crystal, symmetry, system, experimental value, method, result
Al₅CdSr₄, "Amm2, #38", -, -, DFT-PBEsol, D(E) averaged from about 0.2 eV below to about 0.2 eV above EF 0.663 states/eV per atom
LaMnNP, P4/nmm, no spin, -, DFT (LDA), calculated VBM–CBM gap 0.00 eV
AlF₆Ir, "R3̄, #148", -, -, PET-OMat-S (machine-learned potential), bulk modulus B0 41 GPa
HfZr₇, "Immm, #71", +2.4% (100) biaxial strain, -, SCAN+rVV10, calculated VBM–CBM gap 0.00 eV
UBi2O6, P-3m1, -, -, DFT-r2SCAN, min. optical phonon freq. at Γ (imag. as negative) 62.63 1/cm; ε∞ (isotropic average) 7.034; mean long-wavelength refractive index 2.652; refractive index difference ne − no -0.036
CuNiRu, "Imm2, #44", at 2.5 gigapascals, -, rev-vdW-DF2, atomic volume 12.1 Å^3/atom
RuBi2O6, C2/m, +0.8% biaxial strain in the (100) plane, -, DFT-r2SCAN, D(E) averaged from about 0.4 eV below to about 0.4 eV above EF 0.295 states/eV per atom; E_strain 1.148 meV atom⁻¹; mean biaxial stress (tension positive) 1.889 GPa
Co₄FePd, "P6/mmm, #191", -, -, rVV10, D(E) averaged from about 0.2 eV below to about 0.2 eV above EF 0.864 states/eV per atom; spin polarization near EF -68.09 %; isotropic shear modulus μ (Hill approximation) 67.21 GPa; Young's modulus E in the Hill approximation 179.9 GPa; C11 322.0 GPa; C12 135.1 GPa
Fe3In, P63/mmc, spins parallel, -, DFT-PBEsol, D(E) averaged from about 0.2 eV below to about 0.2 eV above EF 0.611 states/eV per atom; spin polarization near EF -39.44 %; maximum site-projected spin moment 2.244 μB
Ge₃S₄Te₂, "P3m1, #156", +0.5% (0001) biaxial strain, -, rev-vdW-DF2, atomic volume 22.4 Å^3/atom
B₄Mn₃, "Immm, #71", -, volume 8.24 Å³/atom (diffraction), SevenNet-0 (machine-learned potential), atomic volume 8.0 Å^3/atom
AsGa₆Sb₅, "Pmm2, #25", -, -, DFT-r2SCAN, isotropic shear modulus μ (Hill approximation) 36.84 GPa; Young's modulus E in the Hill approximation 90.88 GPa; Poisson's ratio from the Hill-averaged bulk and shear moduli 0.234; calculated Vickers hardness (empirical relation) 5.563 GPa; longitudinal sound velocity vl (polycrystalline) 4.393 km s⁻¹